Calculated properties

[HSE06] Bi1 K2 Mg2 Sb1 (P4mm): average volume per atom = 32.9 Å3/atom
[HSE06] Mo2Ru3Ni (P-6m2), +4.5% shear strain between [11-20] and [1-100] (remark: doubtful): ΔE vs. the undeformed cell = 10.43 meV atom⁻¹, stress in shear = 5.185 GPa
[r²SCAN] Cu1 Pd1 Sr2 (R3m), biaxially strained by -1% in the (11-20) plane: average volume per atom = 31.9 Å3/atom
[PET-MAD-S 1.6 (machine-learned potential)] Bi4 Pd1 Rh1 (P2/m) (remark: doubtful: the cell and its end members may not have kept one structure): energy of mixing ΔE_mix (reference states: Bi₂Pd and Bi₂Rh, both in space group I4/mmm) = 1.095 meV atom⁻¹
[r²SCAN] La2ScSnN (P4/mmm): E_f = -1.13 eV atom⁻¹
[rVV10] Ga4 Hg1 Sb4 Te1 (R3m) (remark: doubtful: it includes the strain energy of another functional's geometry): E_f = -0.10 eV atom⁻¹
[DSH] Mg1 Se1 Te1 Zn1 (R3m), biaxially strained by -1.6% in the (0001) plane: calculated bandgap = 2.84 eV
[HSE06+D3(BJ)] Mo1 S8 Ti1 V2 (Pmm2): near-Fermi-level density of states (DOS, window half-width ≈ 0.4 eV) = 0.145 states/eV per atom, DOS spin polarization near EF = 20.90 %, largest local spin magnetic moment μ_spin = 0.930 μB
[r2SCAN+D3(BJ)-ATM] AlN (Fm-3m), -3.6% biaxial strain in the (001) plane, other dimensions held: ΔE vs. the undeformed cell = 49.69 meV atom⁻¹, average of the two in-plane principal stresses (tension taken as positive) = -29.89 GPa
[HSEsol] Al1 Cu1 S1 Se1 (Cm): energy of mixing ΔE_mix (reference states: CuAlSe₂ and CuAlS₂, both in space group P3m1) = 14.67 meV atom⁻¹
[r2SCAN+SOC] C6 Mo1 Ta3 V2 (P4mm): average volume per atom = 10.4 Å3/atom
[HSE06] Ba1 N2 Zr1 (I-42d): calculated min. direct gap = 3.155 eV; vs observed: Ba1 N2 Zr1 (P4/nmm): smallest direct gap = 1.99 eV (298 K, diffuse reflectance)